Computed values

Ca4Cd3ZnHf8O24 in P-1, No. 2 by HSE06 → computed Eg 5.3 eV
Sc37Si30S7 in Immm, No. 71 by r²SCAN → computed Eg 0.0 eV
HfGeSi in Cmcm by r²SCAN → computed Eg 0.0 eV
Li2BiSbO6 in P2221 by HSE06 → computed Eg 2.7 eV
Li2Ba2AgAsTe2 in P-3m1, No. 164 by DD-RSH-CAM with spin-orbit coupling → computed Eg 1.4 eV
Sc2Ge3Br12 in P-31m by HSE06 → computed Eg 3.1 eV
Sr4La5In5Ta2O24 in P1, No. 1 by DD-r2SCANH with spin-orbit coupling → computed Eg 5.4 eV
Y3O4F in Cmc21, No. 36 by HSE06 → computed Eg 5.4 eV
double perovskite Ba2YNbO6 by G0W0 with spin-orbit coupling → computed Eg 4.9 eV [observed: band gap 3.8 eV (powder, diffuse reflectance)]
NaCuZnSiS4 in I-4, No. 82 by HSE06 → computed Eg 3.2 eV
Sr2RuH6 in Fm-3m by HSE06 → computed Eg 3.6 eV
BaZn(PO4)F in Cc, No. 9 by HSE06 → computed Eg 6.3 eV
BeAl2O4 in P-3m1 by DD-RSH-CAM → computed Eg 10.4 eV [observed: BeAl2O4 (Pnma): band gap 9.0 eV (approximate value)]
GeSi4H2 in P-3m1, No. 164 by HSE06 → computed Eg 1.2 eV
HfSi5N8 in C2/m, No. 12 by HSE06 → computed Eg 3.5 eV
CaMgCl4 in I41/a, No. 88 by r2SCAN+rVV10 → computed Eg 6.1 eV